Computed values

TiZrLaKO6 (I-4) was studied in MACE-MPA-0 (machine-learned potential), where its volume equals 13.2 Å³ per atom.
NbYO4 (P2/c) was studied in DFT (PBEsol), where its volume equals 12.0 Å³ per atom. Experiment gives NbYO4 (C2/c) a volume of 12.22 Å³/atom (diffraction).
Within DFT (PBEsol), MoSi2-type FeAl2 (I4/mmm) is found to have a volume of 12.5 Å³ per atom.
CdMg2ZnS2Se2 (Cmm2) was studied in DFT (PBEsol), where its volume equals 23.9 Å³ per atom.
Cd3ZnMgO5 (Cm) was studied in DFT (PBEsol), where its volume equals 14.2 Å³ per atom.
Within DFT (PBEsol), Cu4NaSO3 (P3m1) is found to have a volume of 12.2 Å³ per atom.
Within DFT (PBEsol), Li9Sb2As (Cmcm) is found to have a volume of 18.3 Å³ per atom.
ZnMg3O4 (Pm-3m) was studied in rigid-ion Morse (force field), where its volume equals 9.4 Å³ per atom.